First-principles data

| formula | symmetry | theory | remark | theoretical band-gap energy [eV] | experiment |
|---|---|---|---|---|---|
| MoO10TiV2 | P21 | r2SCANh | - | 3.07 | - |
| IrSnTe | P21/c | G0W0 with spin-orbit coupling | - | 0.44 | - |
| AgF4Li | Cmc21 | HSE06 | - | 3.48 | - |
| Sc2Te6Zr3 | P-3m1 | r2SCAN+rVV10 | - | 0.00 | - |
| ReRh3W2 | P2/m | r²SCAN | - | 0.00 | - |
| AsNaPtS2 | Pca21 | HSE06 | - | 2.38 | - |
| K2CuVTe4 | Fddd | r2SCAN+rVV10 | - | 0.34 | - |
| perovskite O3PrSc | - | DD-r2SCANH | 4f levels left out | 6.94 | band gap = 4.74 eV |
| GdH6K2Li | Fm-3m | HSE06 | - | 3.19 | - |
| AgAs2LaMg | P3m1 | r²SCAN | - | 1.00 | - |
| Ba22O39Rb2Si8 | P4/m | HSE06 | - | 2.09 | - |
| BeGeN2 | P-4m2 | HSE06 | - | 4.36 | BeGeN2 (Pmc21): band gap = 4.9 eV (powder, diffuse reflectance) |
| Ca23O48PoW7Zr | P-1 | r2SCANh | - | 2.07 | - |
| Al5Lu5MgO18Si | P21 | HSE06 | - | 7.57 | - |
| F3Ir | Im-3 | r2SCAN+rVV10 | - | 1.45 | - |
| Na2Sr3(O2)4 | C2/c | HSE06 | - | 4.63 | - |
| CGe2Si | I-42d | HSE06 | - | 1.37 | - |
| Hf10O21Sn | P-1 | HSE06 | - | 3.22 | - |
| Ag6HgAl6O13 | R-3 | HSE06 | - | 2.31 | - |
| In3Se11W4 | P3 | HSE06 | - | 0.69 | - |
| hexagonal BN | - | HSE06 | - | 5.54 | band gap = 6.4 eV (hexagonal, approximate) |
| AlCdLa3S7 | P63 | r²SCAN | - | 2.76 | - |
| Ba4HfO6 | R-3c | r²SCAN | - | 3.51 | - |
| CaZr4O9 | C2/m | HSE06 | - | 3.46 | - |
| Be2HgTe3 | Cc | HSE06 with spin-orbit coupling | - | 1.83 | - |
| La3S2F2 | R-3m | r²SCAN | - | 0.00 | - |
| Na2LiTl3Cu2In2S10 | C2 | HSE06 | - | 1.09 | - |
| Ac2HfMgSe6 | P21/c | r2SCAN+rVV10 | - | 1.93 | - |
| AsCdRb | P63/mmc | HSE06 | - | 0.41 | - |
| half-Heusler TiIrSb | F-43m | DD-RSH-CAM with spin-orbit coupling | - | 1.46 | optical gap = 2.4 eV (diffuse reflectance) |
| AlCaNaO6Te | P21 | HSE06 | - | 4.35 | - |
| Cu5AuGa2Al4O12 | P2/m | HSE06 | - | 2.89 | - |